Simulation summary

With MACE-MPA-0+D3(BJ) (machine-learned potential), we obtain for HfGeSi2O8 (I-4m2, No. 119) a V/N of 10 Å³/atom.
With r2SCAN, we obtain for LuGaB4 (Cmmm, No. 65) a V/N of 10 Å³/atom.
With PET-MAD-S 1.6+D3(BJ) (machine-learned potential), we obtain for Al3P2As (Cm, No. 8) a V/N of 21 Å³/atom.
With revPBE+D3(BJ), we obtain for AgSe3 (Im-3m) a V/N of 20 Å³/atom.
With MACE-MPA-0 (machine-learned potential), we obtain for YNbO4 (yttrium niobate) (Cmmm, No. 65) a V/N of 14 Å³/atom. Experiment gives YNbO4 (C2/c) a volume of 12.36 Å³/atom (diffraction).
With SevenNet-0 (machine-learned potential), we obtain for AuAlTe2 (R3m, No. 160) a V/N of 31 Å³/atom.
Calculations on HfTiN2 (P4/mmm) with r2SCAN yield a V/N of 11 Å³/atom.
With PBE, we obtain for Zn2Cd2SSeTe2 (Pmm2, No. 25) a V/N of 29 Å³/atom.
Calculations on Pt2GeSi (Pmn21, No. 31) with PBEsol yield a V/N of 16 Å³/atom.
Calculations on willemite-II silicon nitride (I-43d, No. 220) with PET-OMat-S+D3(BJ) (machine-learned potential) yield a V/N of 10 Å³/atom. Experiment gives Si3N4 (P63/m) a volume of 10.39 Å³/atom (150 K, diffraction).
With optB88-vdW, we obtain for Si7C (P-43m, No. 215) a V/N of 18 Å³/atom.
With PBEsol, we obtain for Sn2SiGeO8 (P1, No. 1) a V/N of 14 Å³/atom.
With r2SCAN, we obtain for InGa2AlAs2N2 (Cm, No. 8) a V/N of 17 Å³/atom.
Calculations on MgCdZn2O4 (Cm, No. 8) with MACE-MPA-0 (machine-learned potential) yield a V/N of 13 Å³/atom.
With MACE-MPA-0 (machine-learned potential), we obtain for Cu2MnSn (Ama2, No. 40) (remark: not the ground state) a V/N of 15 Å³/atom. Experimentally, Cu2MnSn (Fm-3m) has a volume of 14.72 Å³/atom (diffraction).
Calculations on Ag2Bi2SeS3 (R-3m, No. 166) with PET-OMat-S (machine-learned potential) yield a V/N of 23 Å³/atom.
With PET-OMat-S (machine-learned potential), we obtain for YHoN2 (P4/mmm, No. 123) a V/N of 15 Å³/atom.
With r2SCAN, we obtain for Ag4AlIn3Te8 (C2, No. 5) a V/N of 33 Å³/atom.
Calculations on alpha-platinum dioxide (P-3m1, No. 164) with r2SCAN+D3(BJ) yield a V/N of 12 Å³/atom.
With LDA, we obtain for CsTlTiF6 (P3m1) (remark: doubtful: it relaxed to a cell whose proportions differ from the given one's by over 8%) a V/N of 16 Å³/atom.
Calculations on HfWFe4 (P63mc, No. 186) with PET-OMat-S (machine-learned potential) yield a V/N of 13 Å³/atom.
With PET-OMat-S (machine-learned potential), we obtain for Co3Cu3Sn2 (Pmm2, No. 25) a V/N of 14 Å³/atom.
With PBE, we obtain for TiV4Si3 (I4/mcm, No. 140) a V/N of 13 Å³/atom.
With PET-MAD-S 1.6 (machine-learned potential), we obtain for fcc indium a V/N of 26 Å³/atom. In the lab, In (I4/mmm) shows a volume of 26.14 Å³/atom (diffraction).
With LDA, we obtain for zinc-blende SiGe (F-43m, No. 216) a V/N of 21 Å³/atom.
With TPSS, we obtain for β-AlGaO3 (C2/m, No. 12) a V/N of 10 Å³/atom.
With PBE+D3, we obtain for InGaAl2PAs3 (Amm2, No. 38) a V/N of 24 Å³/atom.
Calculations on Y3ScB8 (P6/mmm, No. 191) with MACE-MPA-0 (machine-learned potential) yield a V/N of 11 Å³/atom.
With MACE-MPA-0+D3(BJ) (machine-learned potential), we obtain for W2MoS4Se2 (Cm, No. 8) a V/N of 18 Å³/atom.
With r2SCAN+rVV10, we obtain for Ga3AlN3P (Cm, No. 8) a V/N of 13 Å³/atom.
With PBE, we obtain for W2VMoSi8 (P-1, No. 2) a V/N of 14 Å³/atom.
Calculations on GaAlNAs (P3m1) with PBEsol yield a V/N of 16 Å³/atom.